First-principles data

Lu₂Si₂O₇ (Fd3̄m), uniaxial [110] strain of +1%, laterally clamped; r²SCAN; mean nearest-neighbour (NN) spacing: 1.886 Å; min. Si–1NN distance: 1.814 Å; distance from Si to its farthest first-shell neighbor: 1.832 Å
Ru-Co-Ag compound Ru₂CoAg (Pmmm); LAK (remark: doubtful: it includes the strain energy of another functional's geometry); ΔE_f: 0.43 eV/atom
rutile RuO₂; GGA-PBE; ρλ along the c-axis: 11.37 10⁻¹⁶ Ω m²
CoRu3 (P-6m2), on the lattice of CoCu3; rSCAN; mean density of states in a window of roughly ±0.2 eV centred on E_F: 0.989 states/eV per atom; average band velocity magnitude at E_F: 4.584 10⁵ m/s; spin polarization near the Fermi level: -13.34 %; largest local spin magnetic moment μ_spin: 1.553 Bohr magnetons
Au-Cu-Al compound Au₂CuAl (P6̄m2), 4 GPa; r²SCAN; mean atomic volume: 15.2 Å^3/atom
GeZr₂O₆ (C222), same cell size and shape as GeTi₂O₆; GGA-PBE (remark: without LO-TO splitting); maximum zone-center phonon frequency (no LO-TO splitting): 1067 1/cm
Cd2Ta2O7 (Fd-3m); GGA-PBEsol; mean atomic volume: 12.8 Å^3/atom; vs experimental value: volume 12.71 Å³/atom (diffraction)
Mn-Co compound MnCo₇ (Pmm2); MACE-MPA-0 (machine-learned potential); bulk modulus K: 145 GPa